Formula & Symmetry & Case & Theory & Remark & Result & measured \\
\hline
thortveitite-type yttrium disilicate & - & point defect Au_Si, 1/6 substitution & mBJ & - & theoretical largest Eg near the Fermi energy 3.071 eV; theoretical HOMO-LUMO energy gap ΔEHL 2.162 eV & - \\
TiZrCN & R3m & point defect Vac_Ti^0, 28-atom cell, chemical potentials of the pure elements & r2SCAN & - & defect formation enthalpy ΔHf 5.78 eV & - \\
ZrOTe & P4/nmm & - & LDA & - & theoretical largest Eg near the Fermi energy 0.527 eV; theoretical HOMO-LUMO energy gap ΔEHL 0.527 eV & - \\
Hf5S8Se2 & - & point defect Vac_Se^0 in a sheet, 30 atoms/cell & HSE12s & - & theoretical largest Eg near the Fermi energy 1.650 eV; theoretical HOMO-LUMO energy gap ΔEHL 0.000 eV; maximum local spin moment 0.197 μB & - \\
Sb2AsSe2 & C2/m & point defect Bi_Sb (3-fold site), 1/12 substitution & r2SCAN+D3(BJ) & - & a 11.12 Å; b-axis lattice constant 4.043 Å; unit-cell parameter c 12.91 Å; doped-site bond distance d_avg, averaged over the 3 nearest neighbours 2.783 Å; atomic volume change ΔΩ/Ω0 0.217 % & - \\
cubic magnesium germanide & - & - & r2SCAN0 & - & theoretical bandgap energy 1.26 eV & band gap 0.54 eV (polycrystal) \\
IrPtGe2Si2 & C2/m & - & mBEEF & - & mean atomic volume 16.2 A^3/atom & - \\
IrPd2Zn5(100) surface & I4/mmm & 3.9 Å slab & HSE06 & - & work function 4.16 eV & - \\
Cd6Se5Te & Pm & point defect Ga_Cd (site 5 of 6), 1/12 substitution & r2SCAN & - & theoretical largest Eg near the Fermi energy 0.444 eV; theoretical HOMO-LUMO energy gap ΔEHL 0.000 eV & - \\
NbPd7(100) surface & I4/mmm & 9.8 Å slab & r2SCAN+SOC & - & work function 4.77 eV & - \\
Sc3ZnS & Cmcm & - & r2SCAN & - & theoretical density 3.851 g/cm³; avg. NN distance rNN 2.566 Å; a 3.626 Å; b-axis lattice constant 11.69 Å; unit-cell parameter c 9.450 Å; average distance from S to its 6 nearest neighbors 2.512 Å & - \\
NiSeO3 & Pnma & (100) surface, 11.7 Å film & r2SCAN & not the ground state & electron affinity (EA) 5.35 eV & - \\